Calculated properties

1. Sc2InAl3N6 [P3m1], on the lattice of Sc2GaAl3N6: hybrid DFT (HSE06) calculated band gap 2.33 eV
2. tetragonal strontium molybdate(VI): GW (G0W0 from r²SCAN) calculated band gap 6.00 eV
3. tetragonal CGa₂S [I4̄2d], on the lattice of Al2CS: hybrid DFT (HSE06) calculated band gap 2.48 eV
4. cubic CuIrSc₂ [Fm3̄m], +2.4% biaxial strain in the (110) plane, other dimensions held: hybrid DFT (HSE06) calculated band gap 0.00 eV
5. tetragonal GaGeMn [P4/nmm]: HSE12s calculated band gap 0.00 eV
6. orthorhombic magnesium metagermanate [Cmcm], on the lattice of MgSiO3: DD-r²SCANH calculated band gap 7.84 eV [measured: unstrained MgGeO3 (Pbca): optical gap 5.68 eV (polycrystal, 295 K, diffuse reflectance)]
7. tetragonal AlB₃N₄ [P4̄m2]: TASK calculated band gap 4.50 eV
8. Ca2S3O3 [C2]: hybrid DFT (HSE06) calculated band gap 1.93 eV
9. trigonal F₂O₆P₂Ti [P3̄m1], -0.75% biaxial strain in the (0001) plane: DD-RSH-CAM calculated band gap 6.82 eV
10. cubic C₄Nb₃Zr [Pm3̄m]: WC calculated band gap 0.00 eV
11. tetragonal KSe₈ [I4/mmm]: hybrid DFT (HSE06) calculated band gap 0.00 eV
12. cubic GaInN₂Ti₆ [Fm3̄m]: hybrid DFT (HSE06) calculated band gap 0.00 eV